KFeF6 (potassium iron fluoride) [R-3] | PBEsol (remark: doubtful) | mean electron mass 5.51 electron masses
MoIrSi (molybdenum iridium silicide) [Pnma] | HSE06 | density of states within about 0.4 eV of the Fermi level 0.529 states/eV per atom
baddeleyite (zirconium dioxide), under uniaxial strain of -1.5% in the [001] direction | PBEsol | calculated band gap 3.65 eV [expt.: unstrained ZrO2 (P21/c): band gap = 5.5 eV]
Si2C3 [Imm2] | r²SCAN+rVV10 | volume 10.4 Å³ per atom
HfZr2NiSi4 (hafnium zirconium nickel silicide) [Pm] | r2SCAN | density of states within about 0.2 eV of the Fermi level 0.512 states/eV per atom
MoCrSb4 (molybdenum chromium antimonide) [Cm], +1.2% equibiaxial strain in (001) | HISS | calculated band gap 0.00 eV
HfCrRuAl intermetallic [F-43m], biaxially strained by +2.4% in the (111) plane, cell otherwise fixed | WC (remark: doubtful: the k-mesh, or the interpolation on it, may be too coarse) | net moment 0.75 μB per atom
PbHfN2 (lead hafnium nitride) [P4/nmm], at the lattice parameters of BaHfN2 | HLE17 | mean electron mass 0.30 electron masses
VFe5S8 (vanadium iron sulfide) [Pm] | PET-OMat-S (machine-learned potential) | volume 15.8 Å³ per atom
Ag7Al [I4/mmm] | vdW-DF | density of states within about 0.2 eV of the Fermi level 0.278 states/eV per atom
Hf5Pd intermetallic [Cmmm] | rVV10 | density of states within about 0.2 eV of the Fermi level 1.211 states/eV per atom
ordered Sn0.75Si0.25 [Pmma] | TASK | calculated band gap 0.17 eV